1T-HfSe$_{2}$ in P$\bar{3}$m1, trigonal, two-dimensional (2D) nanosheet, number of layers: 1 / rev-vdW-DF2 / hole effective mass m$_{h}$* harmonically averaged over directions 0.177 m_0
orthorhombic MgGeN$_{2}$ in Pna2$_{1}$, orthorhombic, (010)-oriented surface, film thickness 6.7 Å / DFT-LDA / calculated direct band gap 2.031 eV [lab value: MgGeN2 (Pna21): band gap = 4.28 eV (film, optical transmittance)]
WMoS4 in R3m / HSE06 hybrid DFT / calculated largest energy gap near the Fermi level 1.341 eV / calculated energy gap between occupied and unoccupied states 1.341 eV [lab value: Mo0.5W0.5S2 (R3m): optical gap = 1.87 eV (nanostructure, 1 layer, 295 K, reflectance contrast)]
InGaNAs in P3m1, trigonal, (11$\bar{2}$0)-oriented surface, film thickness 5.6 Å / RPBE+D3 / valence band maximum below the vacuum level 4.62 eV
TaNbCo6 in Fm-3m, neutral Ta-on-Co antisite, 32-atom cell / DFT-LDA / D(E) averaged from about 0.4 eV below to about 0.4 eV above E$_{F}$ 1.008 states/eV per atom
ordered PbSe$_{0.5}$S$_{0.5}$ in P4/mmm, tetragonal / DFT (PBEsol) / volume per atom 28.4 Å^3/atom
Li$_{3}$PS$_{2}$Se$_{2}$ in Fmm2, orthorhombic / HSE06@PBE (remark: doubtful: the step to a band edge, which was taken from another method's bands, may not hold here) / calculated direct band gap 3.268 eV
GaAlN2 in P3m1, neutral Al vacancy, 36-atom cell, from the pure elements / DFT (PBE) (remark: doubtful: it includes the strain energy of another functional's geometry) / energy of formation 9.06 eV